Computed values

Compound, Symmetry, Case, Method, Remark, Result, observed
ordered Sc0.5In0.5N, #166, -, DD-RSH-CAM, -, calculated minimum direct band gap 3.533 eV, -
In3AsSb2, #156, -, PBEsol, without LO-TO splitting, highest Γ-point phonon frequency 202 cm-1, -
Ti4Ga3Si5, #8, -, r²SCAN+SOC, -, average DOS within approximately ±0.4 eV of the Fermi level 0.415 states/eV per atom, -
VPdS2, #187, -, PBEsol, -, Debye temperature from elastic wave velocities 425.5 K, -
BaCdPb, #194, -, LDA, doubtful: it includes the strain energy of another functional's geometry, ΔHf -0.47 eV/atom, -
CsSrTlCl6, P312, -, PBEsol, without LO-TO splitting, highest Γ-point phonon frequency 236 cm-1, -
MgZn2O3, #119, ε_biax = -2% in the (001) plane, MS1, -, cell volume per atom 11.9 Å^3/atom, -
SiSSe, #24, -, LDA, -, cell volume per atom 22.6 Å^3/atom, -
AlSb, #136, -, LC-ωPBE, -, cell volume per atom 29.5 Å^3/atom, AlSb (F-43m): volume = 28.86 Å³/atom (diffraction)
CuAgZnSiSe4, #82, -, PBEsol, -, "Hill shear modulus 23.15 GPa; polycrystalline Young's modulus (Hill) 62.32 GPa; highest Γ-point phonon frequency of the simulation cell 391.8 cm-1; E_mix (ref. Cu2ZnSiSe4 and Ag2ZnSiSe4, both I-42m) 6.596 meV per atom; Poisson's ratio (Hill) 0.346; longitudinal sound speed in the polycrystalline material 4.247 km/s", -
Ca2PtSe, #166, -, PBEsol, -, hole effective mass (harmonic mean over directions) 0.235 m0; Hill shear modulus 27.48 GPa; polycrystalline Young's modulus (Hill) 70.72 GPa; c11 88.33 GPa; c12 31.62 GPa, -
Pd2CdZn6, #189, -, r2SCAN, -, ΔHf -0.20 eV/atom, -
HgZnS2, Pmn21, -, PBEsol, -, ΔHf -0.50 eV/atom, -
YHfIr2Al, I-4m2, on the lattice of YTiIr2Al, AM05, -, average DOS within approximately ±0.2 eV of the Fermi level 0.647 states/eV per atom, -
Ga2Ge2O7, #12, same cell size and shape as Sc2Ge2O7, SCAN0, -, calculated energy gap 4.53 eV, -
ScCo2In, #65, -, OFR2, -, calculated energy gap 0.00 eV, -
Sn6SiC, #156, ε_biax = +0.75% in the (0001) plane, PET-OMat-S (machine-learned potential), -, cell volume per atom 29.5 Å^3/atom, -
LiNbO2, #160, -, r2SCAN, -, lattice parameter a 2.896 angstrom; unit-cell edge length c 15.90 angstrom; crystallographic density Dx 5.687 g/cc; nearest-neighbor distance averaged over all atoms 2.107 angstrom; mean Li–neighbor distance (6 nearest neighbors) 2.132 angstrom, -
Hf2InC, #160, -, HSE06, -, calculated energy gap 0.00 eV, "Hf2InC (211 MAX phase, P63/mmc): band gap = 0 eV (a metal, no gap)"
MgCuP, #186, -, HSE06, doubtful: it includes the strain energy of another functional's geometry, structural energy difference relative to the F-43m form 17.32 meV per atom, -
In2Ge2S7, #227, -, MACE-MPA-0 (machine-learned potential), -, c11 97.12 GPa; c12 44.05 GPa; c44 -2.29 GPa, -
ZrS2, #166, ε_biax = +0.5% in the (0001) plane, rVV10, -, cell volume per atom 23.4 Å^3/atom, -
CoAl3, #194, -, EAM (force field), -, c11 -65.51 GPa; c12 182.9 GPa; c13 46.65 GPa; c33 141.1 GPa; c44 3.37 GPa, -
Al2B3P4Sb, R3m, on the lattice of Al2B3P4As, r2SCAN, -, "nearest-neighbor distance averaged over all atoms 2.080 angstrom; ⟨dNN⟩ (Sb site, 4-fold coordination) 2.192 angstrom", -